Relaxed structures from a DFT study of Co on Sr's site in SrTiO3 (Pm-3m)

They can include metastable forms and reference structures, such as a clean host or a free molecule. Learned potentials proposed many of the starting structures, and made any amorphous part.

A periodic cell (CoO36Sr11Ti12, charge +1), relaxed in r2SCAN with forces of up to 0.53 eV/Å left:
60
Lattice="3.9067 7.8133 3.9067 3.9067 3.9067 -7.8133 -3.9067 7.8133 -3.9067" pbc="T T T"
O 0.019 9.676 -9.601
O 2.017 11.701 -9.641
O 1.735 13.767 -7.869
Sr 3.898 7.872 -7.82
O 2.086 9.651 -7.816
Sr 0.022 11.672 -7.836
O 3.901 5.708 -6.351
O 0.028 9.747 -6.024
O 1.946 11.719 -5.989
O 3.926 13.635 -6.047
Ti 1.948 9.788 -5.909
Ti 1.899 13.668 -5.867
Ti 1.914 5.902 -5.765
Ti -1.946 9.731 -5.786
Ti 5.866 9.77 -5.768
O 3.942 9.851 -5.756
O 0.053 5.806 -5.734
O 2.046 7.791 -5.733
O 0.004 13.659 -5.728
O 1.957 15.613 -5.729
O 6.019 11.739 -5.39
O 1.794 2.125 -3.915
O 2.149 5.668 -3.949
Sr -0.006 7.803 -3.9
Sr 3.912 7.851 -3.864
O 5.929 9.464 -3.906
O -1.622 9.695 -3.92
O 1.841 9.867 -3.91
Sr 0.007 11.72 -3.906
Sr 3.853 11.726 -3.896
Co 7.035 12.502 -3.916
O 2.084 13.558 -3.923
O 5.74 13.787 -3.919
Sr 3.889 15.629 -3.915
O 6.034 11.735 -2.417
O 0.035 5.871 -2.073
O 1.982 7.805 -2.117
O 3.941 9.821 -2.076
O 0.017 13.593 -2.096
O 2.041 15.609 -2.123
Ti -2.004 5.931 -2.016
Ti -1.951 9.763 -2.007
Ti 1.966 9.768 -2.007
Ti 5.884 9.759 -1.982
Ti 1.932 5.857 -1.879
Ti 1.885 13.698 -1.931
O 1.919 3.894 -1.81
O 0.017 9.769 -1.776
O 1.966 11.694 -1.832
O 0.002 1.791 -1.493
O 1.869 6.066 0.029
Sr -0.042 7.797 -0.043
Sr 3.954 7.776 0.024
O 2.169 9.562 0.032
Sr -0.006 11.734 -0.032
Sr 3.87 11.756 -0.001
O 1.906 13.72 -0.006
O 1.897 3.888 1.804
Ti 1.895 9.816 1.842
O 2.03 11.674 1.82

A periodic cell (CoO36Sr11Ti12, charge +1, atomic moments summing to 1.9 μB), relaxed in r2SCAN with forces of up to 0.22 eV/Å left:
60
Lattice="3.9067 7.8133 3.9067 3.9067 3.9067 -7.8133 -3.9067 7.8133 -3.9067" pbc="T T T"
O 0.021 9.676 -9.613
O 2.027 11.701 -9.64
Sr 0.014 11.687 -7.851
O 1.73 13.771 -7.875
Co 3.165 4.653 -7.817
Sr 3.887 7.878 -7.829
O 2.081 9.657 -7.819
O 3.921 5.684 -6.392
O 3.916 13.627 -6.069
O 0.03 9.751 -6.019
O 1.944 11.717 -5.989
Ti 1.956 9.793 -5.913
Ti 1.898 13.664 -5.866
Ti 5.779 13.748 -5.91
Ti 1.889 5.924 -5.828
Ti -1.924 9.733 -5.777
Ti 5.869 9.741 -5.766
O 3.948 9.869 -5.765
O 0.041 5.794 -5.723
O 2.066 7.8 -5.719
O 0.002 13.651 -5.745
O 1.948 15.609 -5.728
O 6.043 11.721 -5.356
O 2.149 5.668 -3.977
O 1.811 2.114 -3.915
Sr -0.026 3.938 -3.905
O -2.003 5.919 -3.915
Sr 0.011 7.795 -3.901
Sr 3.895 7.84 -3.86
O 5.915 9.437 -3.907
O -1.589 9.698 -3.915
O 1.855 9.871 -3.904
Sr 0.017 11.725 -3.908
Sr 3.843 11.744 -3.899
O 2.068 13.557 -3.923
O 5.607 13.911 -3.92
Sr 3.862 15.653 -3.915
O 6.047 11.715 -2.449
O 0.04 5.871 -2.079
O 1.988 7.805 -2.107
O 3.946 9.835 -2.064
O 0.015 13.58 -2.088
O 2.038 15.61 -2.121
Ti -2.005 5.929 -2.021
Ti -1.932 9.749 -2.004
Ti 5.874 9.742 -1.981
Ti 1.963 9.774 -1.988
Ti 1.933 5.857 -1.892
Ti 1.887 13.7 -1.927
O 1.908 3.886 -1.823
O 0.024 9.771 -1.766
O 1.973 11.694 -1.817
O 0.02 1.77 -1.459
O 1.876 6.051 0.025
Sr -0.031 7.795 -0.044
Sr 3.937 7.777 0.04
Sr 0.007 11.727 -0.02
O 2.173 9.553 0.059
O 1.883 3.878 1.798
O 2.05 11.686 1.8

A periodic cell (CoO36Sr11Ti12, charge +1, atomic moments summing to 3.8 μB), relaxed in r2SCAN:
60
Lattice="3.9067 7.8133 3.9067 3.9067 3.9067 -7.8133 -3.9067 7.8133 -3.9067" pbc="T T T"
O 0.024 9.674 -9.618
O 2.018 11.701 -9.639
O 1.752 13.772 -7.863
O 2.084 9.647 -7.818
Sr 0.019 11.677 -7.84
O 3.932 5.74 -6.305
O 3.924 13.649 -6.052
O 0.034 9.755 -6.018
O 1.958 11.718 -5.985
Ti 1.948 9.794 -5.911
Ti 1.894 13.672 -5.868
Ti 1.899 5.921 -5.783
Ti -1.932 9.739 -5.789
O 3.935 9.826 -5.764
Ti 5.862 9.756 -5.772
O 0.051 5.803 -5.733
O 2.029 7.794 -5.724
O 0.006 13.655 -5.736
O 1.956 15.607 -5.73
O 5.989 11.709 -5.439
O 2.144 5.672 -3.96
O 1.809 2.115 -3.916
Sr -0.011 7.806 -3.892
Sr 3.905 7.843 -3.869
O 5.925 9.472 -3.907
O -1.625 9.69 -3.917
O 1.85 9.874 -3.905
Sr 0 11.722 -3.906
Sr 3.845 11.724 -3.9
Co 7.071 12.461 -3.917
O 2.081 13.553 -3.921
O 5.689 13.836 -3.919
Sr 3.875 15.642 -3.913
O 6.031 11.706 -2.384
O 0.036 5.866 -2.074
O 1.986 7.802 -2.112
O 3.941 9.819 -2.07
O 0.017 13.603 -2.092
O 2.044 15.607 -2.116
Ti -2.008 5.931 -2.018
Ti 5.868 9.75 -1.969
Ti -1.952 9.762 -1.998
Ti 1.953 9.769 -1.998
Ti 1.931 5.858 -1.887
Ti 1.884 13.702 -1.931
O 1.928 3.892 -1.825
O 0.029 9.764 -1.773
O 1.974 11.696 -1.829
O 0.032 1.797 -1.527
Sr 0.001 3.969 -0.011
O 1.868 6.044 0.019
Sr -0.034 7.801 -0.035
Sr 3.95 7.781 0.027
O 2.166 9.564 0.044
Sr -0.01 11.738 -0.038
Sr 3.879 11.744 0.001
O 1.904 13.728 -0.007
O 1.917 3.886 1.804
O 2.032 11.676 1.815
Ti 1.878 9.827 1.862

A periodic cell (CoO36Sr11Ti12, charge +3, atomic moments summing to 1.9 μB), relaxed in r2SCAN with forces of up to 0.32 eV/Å left:
60
Lattice="3.9067 7.8133 3.9067 3.9067 3.9067 -7.8133 -3.9067 7.8133 -3.9067" pbc="T T T"
O 2.018 11.72 -9.655
O 0.015 9.716 -9.627
O 1.743 13.757 -7.875
O 2.061 9.669 -7.817
Sr 0.021 11.658 -7.803
O 3.912 5.574 -6.5
O 0.032 9.711 -6.002
O 1.918 11.711 -5.97
O 3.948 13.58 -6.012
Ti 1.974 9.794 -5.915
Ti 1.892 13.655 -5.866
O 2.121 7.768 -5.775
Ti 5.85 9.653 -5.777
Ti -1.902 9.75 -5.782
O 3.954 9.917 -5.78
O 0.008 13.677 -5.751
O 0.04 5.843 -5.741
Ti 1.853 5.917 -5.736
O 1.985 15.611 -5.749
O 6.136 11.73 -5.251
O 2.15 5.662 -3.96
O 1.813 2.106 -3.918
Sr -0.019 3.949 -3.907
Sr -0.001 7.816 -3.897
O 5.898 9.46 -3.903
O -1.617 9.723 -3.914
O 1.862 9.838 -3.91
Sr 0.032 11.725 -3.925
Sr 3.802 11.728 -3.9
Co 6.998 12.535 -3.919
O 2.059 13.577 -3.92
O 5.732 13.803 -3.921
Sr 3.846 15.657 -3.911
Sr 3.898 7.828 -3.846
O 5.989 11.763 -2.46
O 0.027 5.86 -2.053
O 1.959 7.804 -2.096
O 3.941 9.815 -2.058
O -0.008 13.565 -2.072
O 1.989 15.614 -2.099
Ti -2.009 5.945 -2.026
Ti -1.844 9.733 -1.986
Ti 5.89 9.724 -1.979
Ti 2.007 9.78 -2.013
Ti 1.934 5.876 -1.868
Ti 1.855 13.725 -1.93
O 1.92 3.889 -1.834
O 0.011 9.793 -1.774
O 1.978 11.689 -1.843
O -0.028 1.83 -1.466
Sr 0.002 4.003 -0.032
O 1.888 6.056 0.036
Sr -0.029 7.789 -0.037
Sr 3.975 7.77 0.008
O 2.175 9.554 0.043
Sr -0.005 11.751 -0.02
O 1.914 13.708 -0.005
O 1.826 3.875 1.81
Ti 1.886 9.87 1.813
O 1.998 11.687 1.818

A periodic cell (CoO36Sr11Ti12, charge +3, atomic moments summing to 3.7 μB), relaxed in r2SCAN with forces of up to 0.23 eV/Å left:
60
Lattice="3.9067 7.8133 3.9067 3.9067 3.9067 -7.8133 -3.9067 7.8133 -3.9067" pbc="T T T"
O 2.046 11.715 -9.653
O 0.02 9.701 -9.625
O 1.739 13.736 -7.875
O 2.062 9.699 -7.812
Sr 0.003 11.683 -7.832
O 3.911 5.573 -6.497
O 5.723 7.774 -5.981
O 0.03 9.721 -5.99
O 3.925 13.595 -6.043
Ti 1.975 9.781 -5.9
O 1.918 11.72 -5.933
Ti 1.889 13.656 -5.892
Ti 5.78 13.784 -5.923
Ti 1.844 5.919 -5.813
O 2.109 7.794 -5.758
Ti 5.858 9.657 -5.786
Ti -1.909 9.758 -5.794
O 3.952 9.914 -5.783
O 0 13.671 -5.765
O 1.973 15.608 -5.776
O 0.025 5.831 -5.73
O 6.139 11.716 -5.264
O 2.142 5.689 -3.984
Sr -0.01 3.94 -3.902
Sr 0.013 7.801 -3.904
O 5.894 9.445 -3.896
O -1.612 9.719 -3.914
O 1.876 9.845 -3.898
Sr 0.029 11.726 -3.922
Sr 3.844 11.756 -3.901
Co 7.063 12.481 -3.925
O 2.043 13.614 -3.93
O 5.633 13.889 -3.924
Sr 3.869 15.655 -3.915
Sr 3.881 7.824 -3.85
O 5.997 11.72 -2.415
O 0.031 5.857 -2.057
O 1.957 7.807 -2.085
O -0.009 13.548 -2.071
O 1.995 15.603 -2.099
Ti -2 5.935 -2.01
Ti -1.846 9.724 -2.001
Ti 2.015 9.774 -1.984
O 3.939 9.817 -2.04
Ti 5.894 9.76 -1.973
O 1.923 3.879 -1.863
Ti 1.931 5.874 -1.891
O 1.98 11.706 -1.87
Ti 1.859 13.714 -1.902
O 0.014 9.803 -1.778
O 0.009 1.811 -1.497
Sr -0.025 3.971 -0.035
O 1.889 6.028 0.028
Sr 0.001 7.797 -0.037
Sr 3.937 7.779 0.043
O 5.735 9.885 -0.012
Sr 0.019 11.738 -0.004
O 1.906 13.716 -0.005
O 2.156 9.572 0.06
O 2.014 11.704 1.811

A periodic cell (CoO36Sr11Ti12, charge -1, atomic moments summing to 2 μB), relaxed in r2SCAN with forces of up to 0.20 eV/Å left:
60
Lattice="3.9067 7.8133 3.9067 3.9067 3.9067 -7.8133 -3.9067 7.8133 -3.9067" pbc="T T T"
Ti 1.917 9.792 -9.798
O 1.684 11.697 -9.794
Ti 1.959 13.711 -9.748
O -1.811 9.822 -7.855
O 2.203 5.842 -7.845
O 1.829 9.747 -7.835
Sr 0.001 11.708 -7.751
O 2.118 13.683 -7.832
Co 3.908 4.635 -7.088
O 2.223 3.883 -5.962
O -1.77 7.781 -5.971
O 3.885 9.63 -5.966
O -0.016 13.552 -5.989
O 3.919 17.294 -5.951
O 1.763 7.805 -5.879
Ti 1.97 9.767 -5.859
O 2.062 11.711 -5.919
O 5.689 11.698 -5.906
Ti 1.944 5.876 -5.832
Ti -1.981 9.717 -5.844
Ti 1.991 13.686 -5.84
O 1.801 15.601 -5.844
O -0.042 9.891 -5.714
O 3.922 13.777 -5.722
O 3.897 6.098 -5.64
O -1.792 5.809 -3.947
O 1.793 5.79 -3.928
Sr -0.027 7.794 -3.92
Sr 3.916 7.841 -3.86
O -2.236 9.669 -3.945
O 5.734 9.659 -3.938
O 2.065 9.778 -3.937
Sr 0.027 11.74 -3.924
Sr 3.933 11.695 -3.931
O 1.846 13.615 -3.935
Sr 3.909 15.641 -3.927
O -0.037 9.602 -2.145
O -1.805 11.707 -2.058
O 3.93 13.482 -2.128
O -1.795 3.872 -1.975
O 2.088 7.808 -2.017
Ti 5.936 9.789 -1.962
O 1.802 11.694 -1.97
O 1.796 3.898 -1.919
Ti 1.948 5.842 -1.937
O -0.028 6.034 -1.861
Ti 1.967 9.767 -1.948
O 3.92 9.913 -1.878
O 0.006 13.747 -1.926
Ti 1.935 13.689 -1.933
O 1.789 9.734 -0.05
Sr 0.014 3.967 -0.001
O 2.036 5.89 -0.029
Sr 0.017 7.811 0.005
Sr 3.923 7.785 -0.019
Sr 0.028 11.715 -0.014
Sr 3.896 11.702 0.014
O 3.909 9.661 1.652
Ti 2.013 5.904 1.999
Ti 2.036 9.746 1.976

A periodic cell (CoO36Sr11Ti12, atomic moments summing to 2.9 μB), relaxed in r2SCAN with forces of up to 0.12 eV/Å left:
60
Lattice="3.9067 7.8133 3.9067 3.9067 3.9067 -7.8133 -3.9067 7.8133 -3.9067" pbc="T T T"
O 1.643 11.703 -9.877
Ti 1.936 9.793 -9.773
O -1.811 9.812 -7.862
O 2.288 5.767 -7.843
Sr 0.002 7.848 -7.828
O 1.819 9.786 -7.837
Sr 0.004 11.716 -7.772
O 2.118 13.661 -7.839
Co 3.905 4.569 -7.126
O 2.246 3.891 -5.999
O -1.792 7.781 -5.967
O 3.882 9.649 -5.976
O -0.02 13.558 -6.001
O 3.91 17.323 -5.975
O 1.797 7.792 -5.91
O 2.042 11.713 -5.894
O 5.704 11.698 -5.921
O 1.819 15.604 -5.865
Ti 1.894 5.902 -5.809
Ti -1.983 9.731 -5.839
Ti 1.972 9.794 -5.844
Ti 5.91 9.826 -5.803
Ti 2.003 13.696 -5.813
O 3.896 6.006 -5.671
O -0.05 9.875 -5.703
O 3.925 13.766 -5.703
O -1.787 5.784 -3.95
O 1.785 5.81 -3.938
Sr -0.043 7.815 -3.907
Sr 3.916 7.828 -3.868
O -2.298 9.64 -3.944
O 5.721 9.667 -3.944
O 2.066 9.754 -3.939
Sr 0.029 11.746 -3.912
Sr 3.946 11.698 -3.916
O 1.829 13.638 -3.937
O -0.047 9.612 -2.147
O 3.939 13.504 -2.142
O 2.073 7.811 -2.004
Ti 5.941 9.786 -1.96
O -1.842 11.693 -2.045
O 1.813 11.696 -1.997
O -1.816 3.876 -1.944
O 1.804 3.898 -1.93
Ti 1.968 5.857 -1.912
O -0.039 6.034 -1.86
Ti -1.896 9.824 -1.906
Ti 2.003 9.777 -1.941
O 3.918 9.918 -1.869
O 0.001 13.738 -1.908
Ti 1.916 13.694 -1.917
Sr 0.011 3.963 0.008
O 2.038 5.871 -0.026
Sr 0.033 7.813 0.019
Sr 3.926 7.789 -0.024
O 1.787 9.756 -0.044
Sr 0.045 11.721 -0.004
Sr 3.898 11.698 0.027
O 3.906 9.66 1.646
Ti 2.043 9.754 1.979

A periodic cell (CoO36Sr11Ti12, charge +2, atomic moments summing to 1 μB), relaxed in r2SCAN:
60
Lattice="3.9067 7.8133 3.9067 3.9067 3.9067 -7.8133 -3.9067 7.8133 -3.9067" pbc="T T T"
O 0.017 9.687 -9.622
O 2.01 11.709 -9.647
O 1.729 13.771 -7.879
O 2.068 9.664 -7.815
Sr 0.022 11.672 -7.831
O 3.896 5.689 -6.42
O 0.024 9.75 -6.013
O 1.94 11.724 -5.984
O 3.924 13.638 -6.043
Ti 1.966 9.802 -5.914
Ti 1.882 13.663 -5.863
O 0.052 5.813 -5.751
Ti 1.892 5.929 -5.757
Ti -1.903 9.749 -5.777
Ti 5.866 9.721 -5.76
O 3.94 9.874 -5.772
O 2.049 7.795 -5.742
O -0.001 13.659 -5.742
O 1.951 15.62 -5.738
O 6.033 11.75 -5.325
O 2.147 5.662 -3.964
O 1.804 2.123 -3.919
Sr -0.032 3.948 -3.903
O -1.993 5.908 -3.914
Sr -0.006 7.811 -3.888
Sr 3.902 7.848 -3.856
O 5.912 9.461 -3.906
O -1.612 9.704 -3.915
O 1.85 9.868 -3.908
Sr 0.01 11.73 -3.902
Sr 3.832 11.737 -3.898
Co 7.015 12.526 -3.92
O 2.064 13.569 -3.926
O 5.733 13.807 -3.921
Sr 3.864 15.653 -3.914
O 6.044 11.748 -2.48
O 0.032 5.876 -2.061
O 1.983 7.808 -2.109
O 3.943 9.843 -2.069
O 0.006 13.598 -2.08
O 2.03 15.613 -2.112
Ti -2.012 5.939 -2.021
Ti -1.915 9.746 -1.997
Ti 5.875 9.732 -1.971
Ti 1.971 9.783 -2.009
Ti 1.924 5.873 -1.869
Ti 1.874 13.716 -1.927
O 1.901 3.889 -1.821
O 0.013 9.773 -1.774
O 1.963 11.696 -1.833
O -0.008 1.777 -1.435
Sr -0.008 3.982 -0.015
O 1.877 6.068 0.032
Sr -0.044 7.797 -0.047
Sr 3.961 7.776 0.028
O 2.177 9.555 0.047
Sr -0.009 11.743 -0.034
O 1.875 3.89 1.804
Ti 1.869 9.839 1.834
O 2.022 11.679 1.826

A periodic cell (CoO36Sr11Ti12, charge +2, atomic moments summing to 2.9 μB), relaxed in r2SCAN:
60
Lattice="3.9067 7.8133 3.9067 3.9067 3.9067 -7.8133 -3.9067 7.8133 -3.9067" pbc="T T T"
O 0.02 9.651 -9.633
O 1.999 11.702 -9.645
Sr 0.027 11.679 -7.856
O 1.73 13.773 -7.878
O 2.064 9.653 -7.81
O 3.905 5.73 -6.37
O 3.904 13.667 -6.081
O 0.027 9.778 -6.015
O 1.964 11.723 -5.989
Ti 1.989 9.811 -5.907
Ti 1.872 13.649 -5.864
Ti 5.735 13.741 -5.939
Ti 1.895 5.965 -5.799
Ti 5.876 9.721 -5.76
Ti -1.85 9.753 -5.778
O 3.935 9.843 -5.776
O -0.005 13.62 -5.751
O 0.053 5.765 -5.746
O 2.019 7.808 -5.707
O 1.915 15.613 -5.731
O 5.991 11.732 -5.375
O 2.14 5.652 -3.985
O 1.814 2.119 -3.927
Sr -0.024 3.941 -3.903
O -1.988 5.908 -3.914
Sr 0.005 7.803 -3.872
Sr 3.898 7.841 -3.864
O 5.908 9.438 -3.914
O -1.588 9.699 -3.91
O 1.855 9.878 -3.902
Sr 0.012 11.731 -3.885
Sr 3.839 11.741 -3.895
Co 7.047 12.489 -3.922
O 2.065 13.562 -3.933
O 5.637 13.884 -3.924
Sr 3.865 15.654 -3.911
O 6.146 11.72 -2.553
O 0.033 5.89 -2.06
O 2.008 7.801 -2.106
O 3.955 9.875 -2.072
O 0.012 13.613 -2.076
O 2.054 15.61 -2.114
Ti -2.009 5.928 -2.022
Ti -1.922 9.747 -1.996
Ti 5.87 9.685 -1.965
Ti 1.969 9.786 -1.992
Ti 1.923 5.868 -1.883
Ti 1.889 13.717 -1.921
O 1.863 3.868 -1.827
O 0.026 9.752 -1.762
O 1.948 11.695 -1.832
O 0.015 1.675 -1.361
Sr -0.03 7.791 -0.051
Sr -0.009 3.979 -0.013
O 1.879 6.044 0.02
Sr 3.946 7.766 0.046
Sr 0 11.74 -0.048
O 2.188 9.558 0.066
O 1.901 3.883 1.795
O 2.071 11.672 1.819

A periodic cell (CoO36Sr11Ti12, charge +2, atomic moments summing to 4.7 μB), relaxed in r2SCAN with forces of up to 0.11 eV/Å left:
60
Lattice="3.9067 7.8133 3.9067 3.9067 3.9067 -7.8133 -3.9067 7.8133 -3.9067" pbc="T T T"
O 0.024 9.652 -9.636
O 1.995 11.703 -9.65
O 1.763 13.765 -7.862
Co 3.1 4.734 -7.822
O 2.066 9.651 -7.817
Sr 0.027 11.674 -7.843
O 3.917 5.74 -6.311
O 0.027 9.771 -6.012
O 1.971 11.715 -5.982
O 3.927 13.658 -6.047
Ti 1.974 9.803 -5.913
Ti 1.88 13.662 -5.864
Ti 5.873 9.746 -5.758
Ti -1.884 9.754 -5.788
O 3.931 9.817 -5.777
O 0.056 5.764 -5.749
Ti 1.892 5.929 -5.74
O 2.018 7.783 -5.735
O 0.003 13.627 -5.747
O 1.932 15.611 -5.741
O 5.977 11.728 -5.433
O 1.817 2.108 -3.923
Sr -0.023 3.932 -3.901
O 2.134 5.662 -3.95
Sr -0.016 7.814 -3.876
Sr 3.91 7.842 -3.871
O 5.908 9.476 -3.911
O -1.626 9.706 -3.913
O 1.854 9.858 -3.915
Sr 0.009 11.728 -3.893
Sr 3.832 11.722 -3.901
O 2.071 13.563 -3.927
O 5.679 13.851 -3.919
Sr 3.871 15.647 -3.914
O 6.094 11.716 -2.436
O 0.033 5.889 -2.055
O 2.009 7.8 -2.104
O 3.948 9.851 -2.073
O 0.011 13.616 -2.078
O 2.057 15.605 -2.105
Ti -2.009 5.931 -2.019
Ti 5.867 9.72 -1.958
Ti -1.928 9.759 -1.995
Ti 1.96 9.78 -2.011
Ti 1.923 5.874 -1.871
Ti 1.884 13.711 -1.927
O 1.888 3.878 -1.828
O 0.027 9.746 -1.78
O 1.949 11.69 -1.849
O 0.023 1.724 -1.478
Sr 0.011 3.989 -0.008
O 1.878 6.038 0.022
Sr -0.039 7.795 -0.043
Sr 3.957 7.772 0.036
O 2.173 9.57 0.031
Sr -0.017 11.749 -0.048
O 1.928 13.702 -0.009
O 1.92 3.885 1.812
Ti 1.863 9.826 1.82
O 2.069 11.664 1.831

A periodic cell (CoO36Sr11Ti12, charge +3, atomic moments summing to 1.9 μB), relaxed in r2SCAN with forces of up to 0.28 eV/Å left:
60
Lattice="3.9067 7.8133 3.9067 3.9067 3.9067 -7.8133 -3.9067 7.8133 -3.9067" pbc="T T T"
Ti 1.872 9.841 -9.677
O -0.037 9.862 -9.462
Sr 3.84 15.543 -7.854
Sr 3.853 7.808 -7.829
O 2.084 9.744 -7.827
Sr -0.059 11.773 -7.81
O 1.872 13.704 -7.832
O -0.075 9.616 -5.958
Ti 5.691 9.67 -5.955
O 3.937 13.482 -5.952
Ti 1.917 13.655 -5.959
O 5.673 15.684 -6.024
Ti 2.018 5.84 -5.929
O 3.884 5.841 -5.909
O 5.706 7.859 -5.854
O 1.782 11.738 -5.907
O 2.037 15.669 -5.934
O 2.068 7.881 -5.824
Ti -2.087 9.815 -5.843
Ti 1.845 9.757 -5.828
O -0.078 6.093 -5.688
O 3.922 9.992 -5.688
O 6.319 9.918 -3.976
Sr -0.045 11.701 -3.992
Sr 3.889 15.667 -3.955
O 2.017 5.886 -3.911
Sr 3.846 7.769 -3.899
Sr -0.014 7.886 -3.886
O -1.871 9.842 -3.913
O 1.813 9.873 -3.914
Sr 3.93 11.753 -3.901
O 2.063 13.72 -3.909
O 5.695 13.823 -3.908
O -0.091 5.804 -2.17
O 3.918 9.727 -2.162
O -0.035 13.574 -2.125
Ti 2.059 13.645 -2.09
Ti 1.892 5.868 -2.046
O 1.846 7.848 -2.015
Ti -2.006 9.711 -2.039
Ti 1.931 9.75 -1.974
O -0.037 2.293 -1.91
O 2.036 3.948 -1.943
O 3.882 5.969 -1.877
O -1.855 7.835 -1.914
Ti 5.901 9.805 -1.926
O -0.017 9.887 -1.898
O 5.682 11.778 -1.928
O 2.03 11.801 -1.826
O 1.42 15.613 -1.846
Co -0.045 14.83 -0.848
Sr 3.891 7.84 -0.147
Sr -0.057 7.86 -0.059
O 1.787 5.983 0.013
O 2.046 9.664 0.005
O 5.69 9.74 0.011
Sr 3.927 11.712 -0.021
O 1.276 13.974 -0.03
Ti 1.95 9.9 1.931
O 2.532 7.838 2.211

A periodic cell (CoO36Sr11Ti12, charge +3, atomic moments summing to 3.7 μB), relaxed in r2SCAN with forces of up to 0.43 eV/Å left:
60
Lattice="3.9067 7.8133 3.9067 3.9067 3.9067 -7.8133 -3.9067 7.8133 -3.9067" pbc="T T T"
Ti 1.862 9.84 -9.691
O -0.034 9.865 -9.443
Sr 3.844 11.76 -7.871
Sr 3.849 15.558 -7.865
Sr 3.842 7.816 -7.82
O 2.088 9.757 -7.827
Sr -0.052 11.777 -7.816
O 1.88 13.689 -7.827
Ti 5.723 9.685 -5.984
Ti 1.918 13.662 -5.952
O 2.049 15.675 -5.951
O 5.669 15.681 -6.012
Ti 2 5.843 -5.932
O 3.88 5.847 -5.906
O -0.067 9.619 -5.947
O 1.792 11.742 -5.893
O 3.936 13.482 -5.944
O 2.062 7.88 -5.827
O 5.698 7.865 -5.809
Ti -2.088 9.836 -5.847
Ti 1.855 9.761 -5.837
O -0.094 6.096 -5.694
O 3.939 9.994 -5.69
Sr -0.036 11.709 -3.99
Sr 3.896 15.662 -3.95
O 2.015 5.901 -3.918
Sr 3.852 7.788 -3.909
Sr -0.045 7.876 -3.894
O 1.826 9.849 -3.914
O -1.875 9.874 -3.908
O 6.339 9.972 -3.938
Sr 3.943 11.741 -3.9
O 2.07 13.764 -3.907
O 5.69 13.811 -3.906
O -0.093 5.801 -2.183
O -0.036 13.49 -2.204
Ti 1.878 5.881 -2.054
O 3.928 9.706 -2.146
Ti 2.027 13.617 -2.076
O 2.039 3.949 -1.965
O 1.842 7.845 -2.013
Ti -2.009 9.716 -2.038
Ti 1.936 9.749 -1.976
O -0.04 2.305 -1.91
O 3.886 5.97 -1.885
O -1.857 7.843 -1.921
Ti 5.902 9.796 -1.919
O -0.013 9.892 -1.907
O 5.684 11.779 -1.905
O 2.07 11.779 -1.848
O 1.401 15.635 -1.79
Co -0.045 14.846 -0.826
Sr 3.882 7.826 -0.13
O 1.75 5.958 -0.008
O 2.029 9.667 0.007
O 5.693 9.718 0.025
Sr 3.915 11.713 -0.027
O 1.294 13.932 -0.041
Ti 1.956 9.891 1.935
O 2.521 7.828 2.176

A periodic cell (CoO36Sr11Ti12, charge +2, atomic moments summing to 1 μB), relaxed in r2SCAN with forces of up to 0.60 eV/Å left:
60
Lattice="3.9067 7.8133 3.9067 3.9067 3.9067 -7.8133 -3.9067 7.8133 -3.9067" pbc="T T T"
Ti 1.921 13.617 -9.788
O 2.001 11.745 -9.6
O 2.05 6.196 -7.796
Sr 0.019 7.786 -7.782
O 1.763 9.692 -7.833
O -1.744 9.997 -7.84
Sr 0.05 11.772 -7.814
O 2.05 13.788 -7.765
Sr 3.904 15.545 -7.811
O 3.884 17.76 -6.401
Ti 2.024 5.895 -5.961
O 3.934 9.823 -5.998
Ti 1.89 9.765 -5.911
O 1.95 11.741 -5.923
Ti -1.988 9.733 -5.764
Ti 1.956 13.647 -5.85
Ti 5.883 13.714 -5.816
O 3.939 5.968 -5.71
O 1.961 7.842 -5.708
O 0.026 9.801 -5.731
O 3.934 13.602 -5.699
O 2.039 15.676 -5.696
O 6.045 11.716 -5.311
Sr -0.029 3.925 -3.872
O 1.879 5.686 -3.93
O -1.607 5.969 -3.888
Sr 3.872 7.803 -3.904
Sr 0.041 7.857 -3.915
O -1.977 9.729 -3.879
O 5.728 9.675 -3.885
O 2.066 9.877 -3.862
Co 7.048 10.926 -3.899
Sr 0.022 11.676 -3.925
Sr 3.828 11.718 -3.899
O 1.751 13.596 -3.821
O 6.053 11.716 -2.454
O 0.044 2.065 -2.085
O 3.929 5.913 -2.055
O 1.981 7.823 -2.073
O 3.945 13.611 -2.092
O 2.043 15.67 -2.096
Ti 1.99 5.838 -2.021
Ti -1.886 5.91 -2.034
O 0.02 9.762 -1.986
Ti 1.912 9.752 -1.965
O -1.872 11.768 -2.04
Ti 2.03 13.693 -1.9
O 2.003 3.959 -1.787
O 0.019 5.862 -1.775
Ti 5.796 9.717 -1.813
O 3.946 9.843 -1.79
O 1.89 11.752 -1.783
O -0.02 13.862 -1.396
Sr 0.027 3.908 -0.033
Sr -0.027 7.835 -0.037
O 2.164 6.071 0.07
Sr 3.938 7.833 0.065
O 1.885 9.553 0.097
Ti 1.881 5.792 1.849
O 1.872 11.763 1.826
